In experiments on WS2 (layered van der Waals crystal, P63/mmc), the band gap is 1.4 eV (300 K, ionic liquid-gated ambipolar transistor transfer curves). rev-vdW-DF2 gives 2H-tungsten disulfide [#194] (uniaxial [11-20] strain of +3%, laterally clamped) a calculated band gap of 0.94 eV. PBEsol predicts that Hg$_{4}$SnPb$_{3}$S$_{4}$ [#156] has a ΔE$_{f}$ of -0.25 eV atom⁻¹. MS-PBEl gives TiSiC2 [P63mc] an atomic volume of 11.8 Å^3/atom. Experimentally, AlAs (F-43m) has a cohesive energy of 3.82 eV per atom (with the zero-point energy taken out). AFQMC predicts that wurtzite aluminum arsenide has a cohesive energy of 3.900 eV atom⁻¹.